Computed values

Compound	Space group	Case	Method	Remark	Result	observed
C54 TiSi2	Fddd	-3% uniaxial strain along [001]	LDA	-	volume 13.3 A^3/atom	unstrained TiSi2 (Fddd): volume = 14.14 Å³/atom (diffraction)
W2MoSi6	C222	+0.5% biaxial strain in the (001) plane	PET-OMAD-S+D3(BJ) (machine-learned potential)	-	lowest Γ-point phonon frequency excluding acoustic modes (imaginary reported as negative) 150.7 1/cm	-
B2 ScAl	Pm-3m	+4.5% biaxial strain in the (111) plane	r²SCAN	without LO-TO splitting	highest optical phonon frequency at Γ 291 1/cm	-
orthorhombic InGaAs2	Pmn21, #31	-	LDA	-	mass per unit volume 5.641 g/cm³; average nearest-neighbor distance ⟨d_NN⟩ 2.470 Å; a 4.094 Å; length of lattice vector b 7.135 Å; lattice constant c 6.739 Å; mean As-site bond distance (CN = 4) 2.522 Å	-
rhombohedral silver aluminium oxide	R3m, #160	at 3 GPa	RPBE+D3+SOC	-	CBM effective mass 0.33 mₑ	-
cubic SrPbTi2O6	Fm-3m, #225	-	MACE-MPA-0 (machine-learned potential)	-	polycrystalline P-wave velocity 6.829 km/s; S-wave velocity of the polycrystalline material 3.858 km/s; Θ_D (elastic) 551.6 K	-
TiV2NbO8	Immm	-	SevenNet-0 (machine-learned potential)	-	G_H 59.12 GPa; Young's modulus E in the Hill approximation 162.9 GPa; Poisson's ratio ν_H in the Hill approximation 0.378; polycrystalline P-wave velocity 8.047 km/s; S-wave velocity of the polycrystalline material 3.564 km/s; Θ_D (elastic) 538.1 K	-
monoclinic ScAlIn2N4	P2/m, #10	-2% biaxial strain in the (001) plane	GLLB-SC	-	theoretical VBM–CBM gap 2.09 eV	-
tetragonal Ti6PtPd	P4/mmm, #123	-	PET-OMat-S (machine-learned potential)	-	compression modulus 126 GPa	-
orthorhombic VNbO4	Cmmm, #65	+3% uniaxial strain along [010]	GGA-PBE	-	a 6.632 Å; length of lattice vector b 6.932 Å; lattice constant c 2.972 Å; mass per unit volume 5.051 g/cm³; average nearest-neighbor distance ⟨d_NN⟩ 1.998 Å; d_min(V–first shell) 1.978 Å	-
B3Al2Sb5	C2	-	GGA-PBEsol	-	hole eff. mass (directional harmonic avg.) 0.180 mₑ	-
HfTaSn2S8	-	two-dimensional (2D) nanosheet, +1.5% biaxial strain in its plane	LDA	-	electron work function 6.07 eV	-
monoclinic CoCuGeSi	Pm, #6	-1.6% uniaxial strain along [010]	GGA-PBEsol	-	theoretical VBM–CBM gap 0.00 eV	-
rhombohedral ZnGeSe2	R-3m, #166	-	SCAN	doubtful: it includes the strain energy of another functional's geometry	formation enthalpy -0.30 eV atom⁻¹	-
tungsten(IV) selenide	-	two-dimensional (2D) nanosheet, +1% biaxial strain in its plane	GGA-PBEsol	-	electron affinity χ 3.63 eV	-
TiO2(B)	C2/m	-1.5% uniaxial strain along [010]	PET-MAD-S 1.6 (machine-learned potential)	-	E_strain 1.920 meV atom⁻¹; uniaxial tensile stress (negative in compression) -3.465 GPa	-
B2 rhodium aluminide	-	-	LDA	-	compression modulus 222 GPa	-
RuMoN2	P3m1	-	r²SCAN	-	DOS near E_F (about ±0.2 eV) 0.646 states/eV per atom	-
trigonal Si2GeSn	P3m1, #156	-	GGA-PBEsol	-	formation enthalpy 0.12 eV atom⁻¹	-
CsSnIBr2 perovskite	P4/mmm, #123	-1% uniaxial strain along [110]	r²SCAN	-	E_strain 0.339 meV atom⁻¹; uniaxial tensile stress (negative in compression) -0.239 GPa	-
rhombohedral InAlO3	R3, #146	-	HSEsol	doubtful: it includes the strain energy of another functional's geometry	energy relative to the R32 ordering with 75% unlike pairs 0.439 meV atom⁻¹	-
trigonal SnMoTe4	P3m1, #156	-	LDA	-	DOS near E_F (about ±0.2 eV) 0.658 states/eV per atom	-
tetragonal CuGaBTe4	I-4, #82	-1% uniaxial strain along [001]	GGA-PBE	-	DOS near E_F (about ±0.2 eV) 0.400 states/eV per atom; E_strain 0.405 meV atom⁻¹; uniaxial tensile stress (negative in compression) -0.424 GPa	-
cubic barium zirconium oxide	-	at 12 GPa	GGA-PBE	-	lowest Γ-point phonon frequency excluding acoustic modes (imaginary reported as negative) 123.0 1/cm	-
berlinite (aluminium orthophosphate)	-	-4.5% uniaxial strain along [11-20], other dimensions held	GGA-PBE	-	theoretical VBM–CBM gap 5.91 eV	unstrained AlPO4 (phase not stated): optical gap = 8.1 eV
hexagonal TiMoSe4	P-6m2, #187	-	GFN1-xTB (tight binding)	doubtful: it relaxed to a cell whose proportions differ from the given one's by over 8%	volume 19.8 A^3/atom	-
orthorhombic GaB5N4P2	Amm2, #38	-	GFN1-xTB (tight binding)	doubtful	hole eff. mass (directional harmonic avg.) 0.465 mₑ	-
LiSiNO	Pca21	-1.2% uniaxial strain along [010]	r²SCAN+D3(BJ)-ATM	-	CBM effective mass 0.50 mₑ	-
tetragonal MgPbO2	P4/nmm, #129	+0.8% uniaxial strain along [001]	GGA-PBEsol	without LO-TO splitting	highest optical phonon frequency at Γ 644 1/cm	-
trigonal Sr3Zr2NbO9	P-3m1, #164	+1.5% uniaxial strain along [11-20]	GGA-PBE	doubtful	DOS near E_F (about ±0.4 eV) 0.200 states/eV per atom	-
rhombohedral MgZnS2	R3m, #160	-	MACE-MPA-0 (machine-learned potential)	-	G_H 23.84 GPa; Young's modulus E in the Hill approximation 63.50 GPa; C11 102.4 GPa; C12 46.75 GPa; C13 39.12 GPa; C33 112.2 GPa	-
SnCdTeSe	C2	-	PET-OMAD-S (machine-learned potential)	-	compression modulus 44 GPa	-